Calculated properties

Formula  Symmetry  System  Method  Remark  Mean electron mass [electron masses]  measured
C2ClNO  P-1  at 0.5 GPa  MGGAC  -  4.02  -
KHgTlCl6  P312  -  TASK  -  1.76  -
AlCuMg₂S₄  I4̄2m  with the lattice vectors of Mg₂CuAlSe₄  SCAN  -  0.24  -
C₁₄H₈Se₂  P2₁/c  -  PBEsol+D3(BJ)  -  2.22  -
Cu₂NaSe₄V  P4̄2m  -  r²SCAN  doubtful  2.69  -
AsS₂  C2/m  -  rev-vdW-DF2  -  0.45  -
MoSe2  P-6m2  at 1 GPa  PBEsol  -  0.56  MoSe2 (1H monolayer, P63/mmc): electron mass 0.8 m_e (monolayer, temperature dependence of Shubnikov-de Haas oscillation amplitude)
C₆H₁₁AuCl₂S₃  P2₁2₁2₁  -  optB88-vdW  -  1.76  -
AlGa₄P₃Sb₂  Imm2  -  PBEsol  -  0.13  -
O₉Pb₃Ti₂Zr  Pm  +0.8% uniaxial deformation along [001]  r²SCAN  doubtful  1.15  -
C3H12AlN  R3m  at 1 GPa  optB88-vdW  doubtful  1.78  -
BaCuFSe  P4/nmm  with the lattice vectors of SrCuSeF  r²SCAN  -  0.43  -
Cd₂MgSe₂Te  P3m1  -  r²SCAN  -  0.13  -
HfO₆TaY  P3̄1c  -  r²SCAN  -  1.17  -
MgCu2SiSe4  Pmn21  +4.5% biaxial strain in the (010) plane  PBEsol  -  0.10  -
NiO₃Sr  P6₃mc  -  PBEsol  -  1.50  -
AlGaS₄Zn  I4̄  -1.2% biaxial strain parallel to (001)  PBEsol  -  0.26  -
FeLiS₂  I4̄2d  -  r²SCAN  -  1.59  -
CTe₂  P4₂/mnm  -  rev-vdW-DF2  -  0.59  -
InN₈Sc₆Y  C2/m  +1% biaxial strain parallel to (001)  PBEsol  -  0.25  -
C₆H₆BrN  P2₁/m  pressure: 1.5 GPa  PBEsol+D3  doubtful  3.19  -
Li2CdSTe  P3m1  +1.5% biaxial strain in the (0001) plane  r²SCAN  -  0.19  -
MgO₈P₂Sn  C2/m  -  MS-B86bl  -  0.58  -
C₂CdMgN₄  R3̄m  -  r²SCAN  -  0.88  -